Simulation summary

formula  space group  system  method  remark  cell volume per atom [Å3/atom]  measured
Zn3CdHg2S6  P1  -  PBEsol0  -  21.8  -
trigonal Ni5Cu4Ge2Sb  P3m1  -  PET-OMat-S (machine-learned potential)  -  12.6  -
monoclinic TeAsBr  C2/m  -  HSE06+D3  -  28.8  -
Ba2PBr  R-3m  -  HSE  -  37.6  -
gamma-nickel  -  +0.75% [111] uniaxial strain  r²SCAN  -  10.6  unstrained Ni (Fm-3m): volume = 10.94 Å³/atom (293 K, diffraction)
tetragonal SrMnAs  P4/nmm  pressure: 4.5 GPa  PET-OMat-S (machine-learned potential)  -  20.8  -
HfCo4Ge6  I-42m  +1% uniaxial strain along [110]  MACE-MPA-0 (machine-learned potential)  -  14.8  -
trigonal V2Sn3S2Se8  P3m1  -  rev-vdW-DF2  -  23.2  -
In2PAs  Pm  +2.4% biaxial strain in the (001) plane  GGA-PBEsol  -  27.7  -
monoclinic Pt2SnGeSe2  P2_1  -1.5% (001) biaxial strain  HSE  -  19.1  -
Hf4TiNbN6  P3m1  -  r²SCAN  -  11.1  -
tetragonal Cu2PtAl3  P4/mmm  -  SevenNet-l3i5 (machine-learned potential)  -  13.7  -
tetragonal SrAuIn2Ge  I4mm  -  r²SCAN  -  24.6  -
orthorhombic Hf4Mn  Ibam  -0.5% (001) biaxial strain  GGA-PBEsol  -  19.4  -
rhombohedral Sc4IrAg2Zn  R-3m  pressure: 8 GPa  PET-MAD-S 1.6 (machine-learned potential)  -  17.3  -
rhombohedral In4Al3Sb2As5  R3m  -  PET-MAD-S 1.6 (machine-learned potential)  -  27.8  -
trigonal Hf3PtS8  P-3m1  -  r2SCAN+D3(BJ)  -  21.3  -
orthorhombic Al5As3Se3  Pmm2  pressure: 0.5 GPa  SevenNet-0 (machine-learned potential)  -  24.3  -
monoclinic ZrSn2S4Se2  Cm  +2.4% [010] uniaxial strain  rev-vdW-DF2  -  24.5  -
LiNa2VSe4  I-42m  -  GGA-PBEsol  -  24.6  -
trigonal SnSiTe3  P-31m  -0.75% (0001) biaxial strain  r2SCAN+rVV10  -  31.4  -
triclinic Sr3PbCu2O6  P1  ordered Cm structure  SevenNet-l3i5 (machine-learned potential)  -  15.1  -
tetragonal V2Si  I4/mcm  -  GGA-PBEsol  -  12.9  -
orthorhombic KTlCdSnTe4  I222  -  OFR2  -  32.5  -
orthorhombic CeCoAl4  Cmcm  -  GGA-PBEsol  -  17.1  -
orthorhombic V4Mn3Ru  Pmmm  -  r²SCAN  -  12.1  -
rhombohedral ScCuO3  R-3c  -  PBEsol+U  -  9.8  -
orthorhombic Hf2TaFe4Ge4  Immm  -  GGA-PBEsol  -  14.2  -
tetragonal Pt2NiAl3  I-42d  -  SevenNet-l3i5 (machine-learned potential)  -  17.2  -
hexagonal PtCu6In  P-6m2  -  MACE-MPA-0 (machine-learned potential)  -  13.6  -
monoclinic AgCu2S2O10  C2/m  pressure: 7.5 GPa  N12  doubtful: a label or description may not fit the structure that was computed  10.6  -
trigonal AuCuBr6  P3  -  PET-OMAD-S (machine-learned potential)  -  26.1  -